According to PBE, RuCuAl4 (P4/mmm) (remark: doubtful: it includes the strain energy of another functional's geometry) has a formation energy per atom of -0.2 eV per atom.
According to MACE-MPA-0 (machine-learned potential), neutral v_In (site 1 of 3) in ordered In0.5Al0.5N (Cm) (36-atom supercell, referenced to the pure elements) has a defect formation enthalpy ΔHf of 4.8 eV.
At the PET-OMAD-S (machine-learned potential) level, the (11-20) surface of CuZnSe2 (R3m) (7.8 Å film) shows a surface formation energy of 0.4 J/m^2.
At the HSE06+D3(BJ) level, an ordered Cd0.5Zn0.5S(11-20) slab (P3m1) (film 7.9 angstroms in thickness) shows a calculated bandgap of 3.3 eV.
According to PBE, BaPSe3 (P21/c) has a unit-cell edge length a of 7.143 Å, a unit cell dimension b of 8.129 Å, a unit-cell parameter c of 12.50 Å, a crystal density of 4.460 g cm⁻³, a ⟨dNN⟩ of 2.439 Å and an angle β between the conventional lattice vectors a and c of 123.7 °. When BaPSe3 (P21/c) is measured, a = 7.046 Å (single crystal, single-crystal X-ray diffraction, on the paper's own axes).
According to PBEsol, F_O in Al6O (R-3m) (1 out of 4) has an energy of substitution of 1.5 eV.
According to r2SCAN, a hexagonal ReB2(10-10) slab (film 7.6 angstroms in thickness) (remark: doubtful: it includes the strain energy of another functional's geometry) has a surface formation energy of 3.4 J/m^2.
At the PBEsol level, a 2D slab of ordered InTe0.25Se0.5S0.25 (remark: doubtful) shows a conduction band minimum below the vacuum level of 4.5 eV.
According to PBE, GdTl3 (Pm-3m) has a unit-cell edge length a of 4.806 Å, a crystal density of 11.52 g cm⁻³, a ⟨dNN⟩ of 3.399 Å and a shortest interatomic distance of 3.399 Å. Experiment gives GdTl3 (Pm-3m) a = 4.69 Å (diffraction).
At the HSE06 level, CaCd2As2 (P-3m1) shows a calculated bandgap of 1.1 eV.
According to PBE, a chalcopyrite AgInSe2(110) slab (film 6.6 angstroms in thickness) has a surface formation energy of 0.3 J/m^2.
According to PBEsol, a neutral Si vacancy (site 4 of 5) in Ti8Si7Ge (C2/m) (32-atom cell, from the pure elements) has a defect formation enthalpy ΔHf of 2.3 eV.
According to r2SCAN, GeGa2Te4 (R3m) has a calculated bandgap of 0.0 eV.
At the WC level, a Sm(0001) slab (R-3m) (film 6.1 angstroms in thickness) shows a DOS near EF (about ±0.2 eV) of 8.132 states/eV per atom, a DOS spin polarization near EF of 85.77 % and a maximum atom-resolved spin moment of 5.929 μ_B.
According to PBEsol, Zr3Si3N8 (C2) has an orientationally averaged effective hole mass (harmonic average) of 1.387 m_e.
At the r2SCAN level, a sheet of Sn6TeSSe10 (remark: doubtful) shows an electron effective mass m* of 0.32 m_e.
According to PBEsol, the (110) surface of IrMoO5 (Amm2) (6.8 Å film) has a DOS near EF (about ±0.2 eV) of 0.340 states/eV per atom.
According to PET-OMAD-S (machine-learned potential), a 2D slab of SiGe5P6 has an alloy formation energy referenced to the corresponding GeP and SiP sheets of 1.386 meV per atom.
According to HSE06, a SnSi5(11-20) slab (P3m1) (4.0 Å thick hydrogen-passivated film) has a calculated bandgap of 2.8 eV.
According to SevenNet-l3i5 (machine-learned potential), TiPtSi2 (Pmn21) (remark: without LO-TO splitting) has an ω_max(Γ) of 384 cm-1.
At the PBEsol level, neutral v_Cu in CuNi2O4 (Fd-3m) (supercell of 28 atoms) shows a mean radial shift ⟨Δr⟩ of the defect's first neighbours (negative if inward) of 0.066 Å and a maximum atomic displacement in the host lattice of 0.067 Å.
According to PBEsol, Zr2Ir (I4/mcm) has a DOS near EF (about ±0.2 eV) of 1.176 states/eV per atom.
At the PBE level, neutral Mg_Zn (site 4 of 4) in MgCdZn4O6 (P3m1) (supercell of 36 atoms) shows a calculated largest Eg near the Fermi energy of 0.428 eV and a calculated energy gap between occupied and unoccupied states of 0.428 eV.
At the PBE+D3(BJ) level, neutral Si_i in SiP2 (Pbam) (supercell of 48 atoms) shows a maximum atomic displacement in the host lattice of 0.287 Å.